{"compound": "ordered La2Al2Se0.5S0.5", "space_group": "C2/m, no. 12", "method": "SevenNet-l3i5 (machine-learned potential)", "remark": "without LO-TO splitting", "highest Γ-point phonon frequency [cm-1]": 373}
{"compound": "TiTaInC", "space_group": "P63mc, no. 186", "system": "constrained to the TiVInC lattice", "method": "DFT-HSE06", "calculated bandgap [eV]": 0.00}
{"compound": "Cs2CaCdSb2", "space_group": "P-4m2", "method": "N12", "lowest q = 0 optical phonon frequency ν_opt (minus sign if imaginary) [cm-1]": 47.30}
{"compound": "MgCdHgCuO4", "space_group": "Cm, no. 8", "method": "PET-OMat-S (machine-learned potential)", "lowest q = 0 optical phonon frequency ν_opt (minus sign if imaginary) [cm-1]": 49.29}
{"compound": "ordered Mg0.5Cd0.5S0.5Se0.5", "space_group": "P3m1, no. 156", "system": "pressure: 3 GPa", "method": "PET-OMAD-S (machine-learned potential)", "Tr(κL)/3 at 300 K [W/(m·K)]": 4.918, "lattice contribution to the thermal conductivity normal to the c axis at 300 K [W/(m·K)]": 5.210, "lattice contribution to the c-axis thermal conductivity at 300 K [W/(m·K)]": 4.334, "isotopically pure lattice thermal conductivity κ_pure at 300 K, averaged over x, y and z [W/(m·K)]": 5.011}
{"compound": "ZrMo5C6", "space_group": "P4/mmm, no. 123", "method": "PET-MAD-S 1.6 (machine-learned potential)", "cell volume per atom [Å3/atom]": 10.8}
{"compound": "YGe3", "space_group": "Cmcm, no. 63", "system": "-2% uniaxial deformation along [010]", "method": "DFT-r2SCAN", "lowest q = 0 optical phonon frequency ν_opt (minus sign if imaginary) [cm-1]": 53.17}
{"compound": "Mn3Co", "space_group": "Pm-3m, no. 221", "method": "GAM", "remark": "doubtful", "bulk modulus B [GPa]": 265}
{"compound": "ilmenite-type ZnMnO3", "measured": "a = 4.965, c = 13.785 Å (powder neutron diffraction)", "method": "DFT-r2SCAN", "density [g/cc]": 5.751, "mean distance to the closest neighbouring atom [angstrom]": 1.907, "lattice constant a [angstrom]": 4.948, "unit cell dimension c [angstrom]": 13.76, "mean Zn-site bond distance (CN = 6) [angstrom]": 2.122}
{"compound": "In2Ga2Al3N7", "space_group": "R3m", "method": "DFT-PBEsol", "vt (polycrystal) [km s⁻¹]": 3.988, "Debye characteristic temperature from elastic data [K]": 576.6}
{"compound": "Au2GeS3", "space_group": "Cc", "method": "evGW@r2SCAN", "calculated bandgap [eV]": 0.92}
{"compound": "PbZnSSe", "space_group": "P63mc, no. 186", "method": "DFT-HSE06", "calculated direct gap Eg,dir [eV]": 2.114}
{"compound": "VMo3", "space_group": "Fm-3m, no. 225", "method": "DFT (LDA)", "bulk modulus B [GPa]": 275}
{"compound": "HfZr2S6", "space_group": "C2/m, no. 12", "method": "PET-OMat-S+D3(BJ) (machine-learned potential)", "bulk modulus B [GPa]": 59}
{"compound": "Fe2GaB2", "space_group": "Cmmm, no. 65", "method": "DFT-PBEsol", "electronic density of states near the Fermi level (within about 0.2 eV) [states/eV per atom]": 0.480, "spin polarization around the Fermi energy [%]": -10.04, "Hill shear modulus [GPa]": 94.76, "Hill Young's modulus EH [GPa]": 249.1, "maximum local spin moment [μB]": 1.246, "Poisson's ratio (Voigt–Reuss–Hill average)": 0.315}
{"compound": "Sr2AlNbO6", "space_group": "I4/m", "system": "-2.4% uniaxial strain along [110]", "method": "AM05", "calculated bandgap [eV]": 3.08}
{"compound": "ordered In1.5Ga0.5NAs", "space_group": "P3m1, no. 156", "method": "vdW-DF", "calculated bandgap [eV]": 0.00}
{"compound": "Sc4AsP2Bi", "space_group": "P2/m, no. 10", "method": "DFT-PBEsol", "bulk modulus B [GPa]": 90}
{"compound": "ordered Cs0.5Rb0.5S", "space_group": "Imm2, no. 44", "method": "DFT-PBEsol", "low-frequency dielectric constant": 5.5}
{"compound": "Ta4V2C3", "space_group": "P3m1, no. 156", "system": "constrained to the Ta4Nb2C3 lattice", "method": "rev-vdW-DF2", "electronic density of states near the Fermi level (within about 0.2 eV) [states/eV per atom]": 0.372}
{"compound": "Sc2Ru4BCSi2", "space_group": "Amm2, no. 38", "method": "DFT (LDA)", "E_f [eV per atom]": -0.59}
{"compound": "CaZnP", "space_group": "C2/m", "method": "PET-MAD-S 1.6+D3(BJ) (machine-learned potential)", "remark": "without LO-TO splitting", "highest Γ-point phonon frequency [cm-1]": 295}
{"compound": "Ag2SiS3", "space_group": "P21/c", "method": "DFT (LDA)", "calculated bandgap [eV]": 1.24}
{"compound": "RbScO2", "space_group": "I-42d, no. 122", "method": "N12", "harmonic mean of the directional hole effective masses [m₀]": 2.070}
{"compound": "AgHg2GaSe4", "space_group": "I-42m, no. 121", "method": "r2SCAN+D3(BJ)", "E_f [eV per atom]": -0.38}
{"compound": "CaZnSiTe4", "space_group": "I-4, no. 82", "method": "DFT-PBEsol", "low-frequency dielectric constant": 12.6}
{"compound": "CaAl2Ge2O8", "space_group": "P-3, no. 147", "measured": "CaAl2Ge2O8 (phase not stated): refractive index = 1.641 (at 589 nm, least principal value)", "method": "G0W0+BSE", "Eb (lowest direct exciton) [eV]": 0.925, "photon energy of the first optically allowed exciton resonance [eV]": 6.032, "refractive index at 589 nm including excitonic effects": 1.668}
{"compound": "WB2", "space_group": "R-3m, no. 166", "method": "r2SCAN+rVV10", "electronic density of states near the Fermi level (within about 0.2 eV) [states/eV per atom]": 0.118}
{"compound": "InGaN2", "space_group": "R3m", "system": "at 4 GPa", "method": "DFT-r2SCAN", "volumetric change [%]": -2.356}
{"compound": "FeGa2Te4", "space_group": "P-42m, no. 111", "system": "-3.6% uniaxial deformation along [001]", "method": "PET-OMat-S (machine-learned potential)", "remark": "not the ground state", "energy relative to the unstrained structure [meV/atom]": 2.779, "uniaxial stress (tension positive) [GPa]": -0.826}
{"compound": "ordered Mg0.125Zn0.875S0.5Se0.5", "space_group": "P3m1, no. 156", "method": "DFT-r2SCAN", "lowest q = 0 optical phonon frequency ν_opt (minus sign if imaginary) [cm-1]": 27.17, "Tr(κL)/3 at 300 K [W/(m·K)]": 10.95, "lattice contribution to the thermal conductivity normal to the c axis at 300 K [W/(m·K)]": 12.30, "lattice contribution to the c-axis thermal conductivity at 300 K [W/(m·K)]": 8.226, "isotopically pure lattice thermal conductivity κ_pure at 300 K, averaged over x, y and z [W/(m·K)]": 11.40}
{"compound": "RuNiRh", "space_group": "I4mm, no. 107", "method": "DFT-PBEsol", "cell volume per atom [Å3/atom]": 12.5}